| formula | symmetry | case | experiment | theory | remark | result |
|---|---|---|---|---|---|---|
| Sc₃B₅N₈ | Cm | - | - | r2SCAN | - | formation energy from the elements -1.22 eV/atom |
| MgGaAlS₄ | R3m | - | - | vdW-DF-C09 | doubtful: it includes the strain energy of another functional's geometry | formation energy from the elements -1.11 eV/atom |
| Ag4SeTe | Pc | (010) surface, 8.7 Å film | - | HSE06@PBE | - | theoretical smallest direct gap 1.121 eV |
| VMnCr₄O₈ | F-43m | - | - | TPSS | not the ground state | magnetization M 1.14 μ_B/atom |
| NbTaAl₂Pb₄O₁₂ | I4/mmm | - | - | PBE | doubtful: it includes the strain energy of another functional's geometry | alloy formation enthalpy from the P4/mmm parent compounds Pb₂AlTaO₆ and Pb₂AlNbO₆ 0.149 meV per atom |
| MnNb₂HfP₂ | Pmn2₁ | - | - | RPBE | - | electronic density of states near the Fermi level (within about 0.4 eV) 0.578 states/eV per atom; spin polarization near E_F 2.76 %; maximum local spin moment 1.934 μB |
| TiTl₂F₆ | P-3m1 | - | - | PBEsol | - | formation energy from the elements -2.75 eV/atom |
| PdPtSi₂(1 0 0) slab | Pmn2₁ | 3.6 Å film | - | PBEsol | - | electronic density of states near the Fermi level (within about 0.2 eV) 0.637 states/eV per atom |
| Ga₂S₂Se | Cc | - | - | HSE06@PBE | - | theoretical smallest direct gap 2.064 eV |
| CuPt-ordered Ga₂PAs(11-20) slab | - | 5.8 Å film | - | LDA | - | EA 5.21 eV |
| nickel monoaluminide (NiAl) | R-3m | (10-10) face, 6.3 Å film | - | EAM (force field) | - | specific surface energy 1.71 J m⁻² |
| AlGa₄InSb₆ | Pm | - | - | LDA | - | formation energy from the elements -0.10 eV/atom |
| hafnium oxide (HfO₂) | Pbca | (0 0 1) face, 15.1 Å film | bulk HfO2 (monoclinic, P21/c): smallest direct gap 5.61 eV (powder, 300 K, diffuse reflectance) | PBEsol | - | theoretical smallest direct gap 3.473 eV |
| half-Heusler SnInLi | F-43m | - | - | LAK | - | electronic density of states near the Fermi level (within about 0.4 eV) 0.070 states/eV per atom |
| TiZrHfN₃ | P3m1 | - | - | r2SCAN | - | electronic density of states near the Fermi level (within about 0.4 eV) 0.328 states/eV per atom |
| Al₂In₃P₅ | Cm | neutral aluminum monovacancy (V_{Al}) (site 1 of 2), 30-atom cell | - | PBE | - | mean outward NN displacement Δr around the defect 0.015 angstrom; greatest distance moved by any host atom 0.348 angstrom |
| NbTiO₄(1 0 0) slab | I-4m2 | 3.9 Å film | - | r2SCAN | - | specific surface energy 0.70 J m⁻² |
| MgSr₂B₂S₆(1 0 0) slab | C2/m | 9.7 Å film | - | HSE06@PBE | - | theoretical band-gap energy 2.71 eV |
| Ga₂Al₂Te₂SeS | P3m1 | - | - | LDA | - | conduction-band effective mass 0.15 m_0 |
| BiSb₅Te₆ | P3m1 | germanium atom occupying an antimony lattice site (Ge_{Sb}) (site 5 of 5), 20% Ge | - | PBE+D3(BJ) | - | unit-cell parameter a 4.250 angstrom; c-axis lattice parameter 23.52 angstrom; avg. dopant–NN distance (3 neighbors) 2.742 angstrom; change in average atomic volume -2.331 % |
| InGa4As5 | Imm2 | - | Ga0.8In0.2As (alloy, F-43m): band gap 1.13 eV (film, 300 K, direct, epitaxial single crystal on (100) GaAs, n = 1e17 to 1e18 cm-3, electroreflectance) | PBE | - | theoretical band-gap energy 0.00 eV |
| platinum disulfide (PtS₂) | - | neutral sulfur on the platinum site (S_{Pt}) in a sheet, 36-atom cell | - | PBE | - | thickness between the outermost atoms 2.570 angstrom; mean outward NN displacement Δr around the defect 0.055 angstrom; greatest distance moved by any host atom 0.065 angstrom |
| SnSi₂O₆ | C2 | bismuth atom occupying a tin lattice site (Bi_{Sn}), 1 in 4 | - | LDA | - | net magnetic moment of the simulation cell (spin only) 1 μB; maximum local spin moment 0.180 μB |
| SiGe7 | P-43m | - | - | r2SCAN | doubtful: it includes the strain energy of another functional's geometry | ΔE_mix vs. Fd-3m Si and Fd-3m Ge 7.481 meV per atom |